Computed values

[LDA] CoNiSi2 [Pmn21], (100) in-plane biaxial strain of +2%, no out-of-plane cell relaxation: density of electronic states g(E) within roughly 0.2 eV on either side of the Fermi level = 0.393 states/eV per atom
[LAK] Pb2FeTaO6 [P4/mmm]: density of electronic states g(E) within roughly 0.2 eV on either side of the Fermi level = 0.047 states/eV per atom, spin polarization around the Fermi energy = -32.87 %, highest spin moment of any atom = 4.178 μ_B [experiment: Pb2FeTaO6 (alloy, R3m): ordered moment = 3.08 μB (for Fe, 10 K, neutron powder diffraction)]
[PBE] NbWS4, isolated sheet: density of electronic states g(E) within roughly 0.2 eV on either side of the Fermi level = 0.429 states/eV per atom
[r2SCAN] CsCl-type ZrCo: density of electronic states g(E) within roughly 0.2 eV on either side of the Fermi level = 0.538 states/eV per atom, mean Fermi speed = 5.376 10⁵ m/s, spin polarization around the Fermi energy = 58.06 %, highest spin moment of any atom = 1.446 μ_B
[WC] TaWO4 [Cmmm]: density of electronic states g(E) within roughly 0.2 eV on either side of the Fermi level = 0.445 states/eV per atom
[PBEsol] BaSrHgAs2 [P3m1], +4.5% strain along [1-100], no Poisson relaxation (remark: doubtful): density of electronic states g(E) within roughly 0.2 eV on either side of the Fermi level = 0.140 states/eV per atom
[PBE] Heusler Co2MnGa [Fm-3m], +0.75% [110] uniaxial strain: density of electronic states g(E) within roughly 0.2 eV on either side of the Fermi level = 0.593 states/eV per atom, mean Fermi speed = 1.925 10⁵ m/s, spin polarization around the Fermi energy = 67.18 %, highest spin moment of any atom = 2.748 μ_B, strain energy Es = 0.441 meV atom⁻¹, uniaxial stress (+ tensile, − compressive) = 1.669 GPa [experiment: unstrained Co2MnGa (L21, Fm-3m): ordered moment = 3 μB (for Mn)]
[LDA] In2BNAs2 [P3m1], under 4.5 GPa pressure: density of electronic states g(E) within roughly 0.2 eV on either side of the Fermi level = 0.380 states/eV per atom
[LDA] Li2H2PCl [Amm2]: density of electronic states g(E) within roughly 0.2 eV on either side of the Fermi level = 0.092 states/eV per atom
[TPSS] 4H-Au [P63/mmc], -0.75% [0001] uniaxial strain (remark: doubtful: the k-mesh, or the interpolation on it, may be too coarse): density of electronic states g(E) within roughly 0.2 eV on either side of the Fermi level = 0.290 states/eV per atom
[r2SCAN] Fe2PtNi [Pmmm]: density of electronic states g(E) within roughly 0.2 eV on either side of the Fermi level = 0.578 states/eV per atom, mean Fermi speed = 4.798 10⁵ m/s, spin polarization around the Fermi energy = -50.08 %, highest spin moment of any atom = 3.020 μ_B
[rSCAN] PdNi [R-3m]: density of electronic states g(E) within roughly 0.2 eV on either side of the Fermi level = 0.918 states/eV per atom, mean Fermi speed = 3.707 10⁵ m/s, spin polarization around the Fermi energy = -70.35 %, highest spin moment of any atom = 0.949 μ_B
[PBE] rhombohedral Bi, under 3 GPa pressure (remark: doubtful): density of electronic states g(E) within roughly 0.2 eV on either side of the Fermi level = 0.064 states/eV per atom, free-carrier plasma energy averaged over all directions = 2.210 eV, intraband plasma frequency ωp (E ∥ ab) = 2.412 eV, Drude plasma energy ħω_p along the c axis = 1.738 eV, mean ρ0 × λ over crystal directions = 85.07 10⁻¹⁶ Ω m², ρλ figure of merit for basal-plane transport = 73.96 10⁻¹⁶ Ω m²
[r2SCAN] HfTiN [Pmn21] (remark: doubtful: the average over energy may be far from the value at the Fermi level itself, and can even change the other way): density of electronic states g(E) within roughly 0.2 eV on either side of the Fermi level = 0.429 states/eV per atom
[PBE] BaSrHfNbO6 [F-43m]: density of electronic states g(E) within roughly 0.2 eV on either side of the Fermi level = 0.231 states/eV per atom
[r2SCAN] C15 ScIr2: density of electronic states g(E) within roughly 0.2 eV on either side of the Fermi level = 0.627 states/eV per atom
[PBE] NbZrV2Si4 [Pmm2], under 12 GPa pressure: density of electronic states g(E) within roughly 0.2 eV on either side of the Fermi level = 0.668 states/eV per atom
[rev-vdW-DF2] ordered NbSe1.5Te0.5, isolated sheet, strained +2% along both in-plane axes: density of electronic states g(E) within roughly 0.2 eV on either side of the Fermi level = 0.865 states/eV per atom
[PBE] ordered NbAs0.5P0.5 [Imm2] (remark: doubtful): density of electronic states g(E) within roughly 0.2 eV on either side of the Fermi level = 0.172 states/eV per atom
[PBE] Pd3Ni3GeSi2 [P-6]: density of electronic states g(E) within roughly 0.2 eV on either side of the Fermi level = 0.246 states/eV per atom
[revPBE] Hf2ZrCN2 [I4/mmm], (001) biaxial strain, ε = -1.6%: density of electronic states g(E) within roughly 0.2 eV on either side of the Fermi level = 0.235 states/eV per atom
[LDA] ThPt2 [Fd-3m]: density of electronic states g(E) within roughly 0.2 eV on either side of the Fermi level = 0.843 states/eV per atom
[revTPSS] TiCu [Amm2], -3% uniaxial strain along [100], other dimensions held: density of electronic states g(E) within roughly 0.2 eV on either side of the Fermi level = 0.993 states/eV per atom
[PBE] fcc Cu: density of electronic states g(E) within roughly 0.2 eV on either side of the Fermi level = 0.305 states/eV per atom, mean Fermi speed = 10.89 10⁵ m/s, VRH shear modulus G = 50.27 GPa, E_VRH = 134.7 GPa, elastic constant C11 = 174.9 GPa, elastic constant C12 = 123.1 GPa [experiment: shear modulus = 44 GPa (approximate value), Young's modulus = 124 GPa (bulk), C11 = 176.2 GPa (0 K, adiabatic), C12 = 121.4 GPa (A1, single crystal, 298 K, adiabatic)]